First-principles data

crystal  symmetry  case  theory  remark  result  experiment
trigonal Co5CuSn6  P-3m1  -  LDA  -  ΔHf -0.11 eV per atom  -
hexagonal LuAuGe  P6_3mc  -  MACE-MPA-0 (machine-learned potential)  -  volume 20.2 Å3/atom  volume 19.68 Å³/atom (diffraction)
trigonal W3MoS4Te4  P3m1  -  LDA  doubtful: it includes the strain energy of another functional's geometry  ΔHf -0.57 eV per atom  -
orthorhombic CeZr3O8  Amm2  -  PET-OMat-S (machine-learned potential)  -  volume 12.1 Å3/atom  -
Cu6GaPb  Pmm2  -  r2SCAN  -  electronic density of states near the Fermi level (within about 0.2 eV) 0.282 states/eV per atom  -
hexagonal LiBaP  P-62m  +1.6% biaxial strain in the (0001) plane  PBEsol  -  out-of-plane strain ε⊥ for the (0001) orientation -1.182 %  -
tetragonal MgZnGe2Sb4  I-4  -  MACE-MPA-0 (machine-learned potential)  without LO-TO splitting  highest phonon wavenumber at q = 0 (without LO–TO splitting) 246 cm⁻¹  -
hexagonal Sc2LuAlO6  P-6m2  -  SCAN  -  volume 11.9 Å3/atom  -
tetragonal Ca4CI4  I4/mmm  -  SevenNet-l3i5 (machine-learned potential)  -  volume 29.8 Å3/atom  -
rock-salt AgCl  Fm-3m  -  PBE  -  volume 22.2 Å3/atom  volume 21.33 Å³/atom (diffraction)
rhombohedral ScBiAl2O6  R3  -  PBEsol  doubtful: it includes the strain energy of another functional's geometry  ΔHf -2.71 eV per atom  -
InSbAl2As4  Pm  -  LDA  -  mean bond length between the Sb site and its 4 nearest neighbours 2.785 Å  -
tetragonal Fe3CoMnNi  P4mm  +1.2% shear strain between [001] and [110]  LDA  doubtful  electronic density of states near the Fermi level (within about 0.2 eV) 1.584 states/eV per atom  -
rhombohedral Mg2SnSiO6  R3  -  SevenNet-0+D3(BJ) (machine-learned potential)  -  lowest optical phonon frequency at Γ (imaginary shown as negative) 190.0 cm⁻¹  -
ZrPtS4  -  sheet, +1% uniaxial strain in its plane, at right angles to a shortest lattice vector  GFN1-xTB (tight binding)  -  lowest optical phonon frequency at Γ (imaginary shown as negative) 16.17 cm⁻¹  -
monoclinic TaNb2P3  C2/m  -  WC  -  calculated band-gap energy 0.00 eV  -